Computed values

Calculations on Au6AsPO8 in P23 with GGA-PBEsol yield a V/N of 14.0 Å^3/atom.
With GGA-PBEsol, we obtain for Pt4Se7Te in Cm a calculated band-gap energy of 0.00 eV.
Calculations on Zr2AlC MAX phase in P63/mmc with GGA-PBEsol yield a unit cell dimension a of 3.291 angstrom, a lattice parameter c of 14.52 angstrom, a crystal density of 5.399 g/cm3 and a mean nearest-neighbor separation of 2.468 angstrom. Experiment gives it a = 3.324, c = 14.571 Å (polycrystal, XRD) and a density of 5.3 g/cm³ (theoretical density from lattice parameters).
With GGA-PBE, we obtain for Co2Pt2PdNi in C2/m (-0.5% (001) biaxial strain) a net magnetization of 0.93 μ_B/atom.
Calculations on Co3Ag in Pmmm with r2SCAN meta-GGA yield an electronic DOS in a window of about ±0.2 eV centered on the Fermi energy of 0.894 states/eV per atom, a ⟨v_F⟩ of 3.457 10⁵ m/s, a spin polarization near E_F of -69.01 % and a highest spin magnetic moment among all atomic sites of 1.932 Bohr magnetons.
Calculations on BaCaW2O8 in I-4 (-1% (001) biaxial strain) with PET-OMAD-S (machine-learned potential) yield a V/N of 14.6 Å^3/atom.
Calculations on VMoN2 in P-6m2 with DFT-LDA yield a V/N of 9.0 Å^3/atom.
Calculations on RbK3Se2 in P6/mmm with PET-OMAD-S (machine-learned potential) yield an enthalpy of formation of -0.82 eV atom⁻¹.
Calculations on Hf9Mo3CrCo in P63/mmc with GGA-PBE yield a unit cell dimension a of 8.652 angstrom and a lattice parameter c of 8.289 angstrom.
With GGA-PBEsol, we obtain for MgZn6O7 in C2/m (-2.4% uniaxial strain along [010]) (remark: doubtful) a reciprocal of the direction-averaged inverse hole effective mass of 0.861 m0.
Calculations on Ni4GeSi3 in R3 (-3% biaxial strain in the (0001) plane) with GGA-PBEsol (remark: doubtful) yield an electronic DOS in a window of about ±0.2 eV centered on the Fermi energy of 0.398 states/eV per atom.
With GGA-PBE, we obtain for HfNb3N4 in Imm2 a calculated band-gap energy of 0.00 eV.
With PET-OMat-S (machine-learned potential), we obtain for Ga5BAsSb5 in Pmm2 a G_VRH of 24.36 GPa, a Young's modulus (Voigt–Reuss–Hill average) of 63.21 GPa, a ν (Hill average) of 0.297, a calculated Vickers hardness (empirical relation) of 3.679 GPa, a longitudinal sound speed in the polycrystalline material of 3.962 km/s and a S-wave velocity of the polycrystalline material of 2.128 km/s.
With rSCAN, we obtain for Pt3Cd3Pb2 in Pmm2 (remark: doubtful: it includes the strain energy of another functional's geometry) an enthalpy of formation of -0.11 eV atom⁻¹.
Calculations on Nb3Ga in Pm-3n (constrained to the V3Ga lattice) with BLYP yield an electronic DOS in a window of about ±0.2 eV centered on the Fermi energy of 1.144 states/eV per atom.
Calculations on NiCu2Al in R3m with EAM (force field) (remark: doubtful: it relaxed to a cell whose proportions differ from the given one's by over 8%) yield a B_0 of 77 GPa.
With GGA-PBE, we obtain for SiSn in Fm-3m (-0.75% (001) biaxial strain) a crystal density of 5.476 g/cm3, a mean nearest-neighbor separation of 2.805 angstrom, a shortest Si–neighbor distance in the first coordination shell of 2.805 angstrom, a distance from Si to its farthest first-shell neighbor of 2.828 angstrom and a strain perpendicular to the (001) plane of 0.047 %.
Calculations on TiSi2N4 in I-42d with GGA-PBE yield an enthalpy of formation of -0.97 eV atom⁻¹.
With GGA-PBEsol, we obtain for Mg2ZnO3 in P-3m1 ((11-20)-plane biaxial strain: +1%, cell clamped out of plane) an average electron effective mass of 0.30 m0.
With MACE-MPA-0 (machine-learned potential), we obtain for Ag2AuSn in Fm-3m an enthalpy of formation of -0.01 eV atom⁻¹.
With DFT-LDA, we obtain for Bi3SbS6 in R3m a V/N of 24.0 Å^3/atom.
With MACE-MPA-0 (machine-learned potential), we obtain for Ba2MnMoO6 in P4/mmm a V/N of 14.3 Å^3/atom. In the lab, Ba2MnMoO6 (Fm-3m) shows a volume of 13.62 Å³/atom (diffraction).
Calculations on InGa2Al5N8 in P-42m (-1% biaxial strain in the (001) plane) with GGA-PBE yield an average electron effective mass of 0.24 m0.
Calculations on NaLaTi2O6 in P4/mmm with GGA-PBEsol yield an enthalpy of formation of -3.11 eV atom⁻¹.